First-principles data

formula & symmetry & case & functional & remark & result & experimental value \\
\hline
Ag2Ni2OF6 & Fd-3m & - & DFT-r2SCAN & - & largest spin moment on one atom 1.780 μB & - \\
MnBr₂ & C2/m & +1.6% biaxial strain in the (001) plane, other dimensions held & r2SCAN+rVV10 & - & largest spin moment on one atom 4.511 μB; energy relative to the unstrained cell 3.208 meV/atom; mean in-plane stress, positive in tension 1.176 GPa & unstrained MnBr2 (CdI2 type, P-3m1): ordered moment 5 μB (for Mn) \\
Zr₂VRu₃Si₃ & Amm2 & -4.5% uniaxial strain along [100] & DFT (LDA) & doubtful & largest spin moment on one atom 0.153 μB & - \\
Sr2MgReO6 & Fm-3m & at 20 GPa & BLYP & doubtful & largest spin moment on one atom 0.002 μB & - \\
ScFe₂O₄ & I4₁/a & - & PBE+U & - & largest spin moment on one atom 3.910 μB & - \\
Y11OsFe3 & Fm-3m & - & DFT-PBE & - & largest spin moment on one atom 2.010 μB & - \\
MnSe & I4̄m2 & +1% biaxial strain in the (110) plane & DFT-HSE06 & - & largest spin moment on one atom 4.331 μB & - \\
MnPS₃ & C2/m & +1% biaxial strain in the (001) plane, other dimensions held & rev-vdW-DF2 & - & largest spin moment on one atom 4.176 μB; energy relative to the unstrained cell 1.451 meV/atom; mean in-plane stress, positive in tension 1.299 GPa & unstrained MnPS3 (C2/m): ordered moment 4.43 μB (for Mn, by neutron diffraction) \\
CaNi₃Ti₄O₁₂ & Im3̄ & - & PBE+U & - & largest spin moment on one atom 1.780 μB & - \\
CuGeVO₄ & Cmcm & - & PBE+U & - & largest spin moment on one atom 1.940 μB & - \\
MnWSb₂ & P3̄m1 & at 6 GPa & LAK & - & largest spin moment on one atom 3.176 μB & - \\
KFeSi₂O₆ & C2/c & - & DFT-r2SCAN & - & largest spin moment on one atom 4.170 μB & - \\
CoSO4 & Cmcm & spins ferromagnetic & DFT-HSE06 & - & largest spin moment on one atom 2.762 μB & CoSO4 (α, Cmcm): ordered moment 3.3 μB (for Co, 4.2 K) \\
Na₂H₄NiSe₂O₁₀ & P1̄ & - & DFT-PBE & - & largest spin moment on one atom 1.606 μB & - \\
Fe₂Se₃O₉ & P6₃/m & +3% uniaxial strain along [0001], other dimensions held & DFT-r2SCAN & not the ground state & largest spin moment on one atom 4.120 μB; energy relative to the unstrained cell 3.931 meV/atom; uniaxial stress, positive in tension 3.364 GPa & - \\
MnPbCl₆ & R3 & on the lattice of MnGeCl6 & rev-vdW-DF2 & - & largest spin moment on one atom 2.767 μB & - \\
MgMnTe₂ & P4̄m2 & -1.2% uniaxial strain along [001] & DFT-r2SCAN & - & largest spin moment on one atom 4.358 μB & - \\
MnNiF₄ & Cmmm & -2.4% uniaxial strain along [100] & DFT-PBEsol & - & largest spin moment on one atom 4.319 μB; energy relative to the unstrained cell 3.902 meV/atom; uniaxial stress, positive in tension -3.957 GPa & - \\
AgCoNiF₆ & P4₂nm & - & PBE+U & - & largest spin moment on one atom 2.920 μB & - \\
BiFeO2S & P4mm & - & DFT-PBE & not the ground state & largest spin moment on one atom 3.606 μB & - \\
Ca2CrO3F & P4/nmm & - & DFT-r2SCAN & - & largest spin moment on one atom 2.730 μB & - \\
Mn₃As₄O₆F₆ & I4̄3m & - & DFT-r2SCAN & - & largest spin moment on one atom 4.590 μB & - \\
Fe₃MnSiO₇ & P6₃ & - & PBE+U & - & largest spin moment on one atom 3.740 μB & - \\
LiCrS₂ & C2/m & +0.5% uniaxial strain along [001] & DFT-r2SCAN & - & largest spin moment on one atom 2.871 μB & unstrained LiCrS2 (P-3m1): ordered moment 2.26 μB (powder, for Cr, neutron diffraction) \\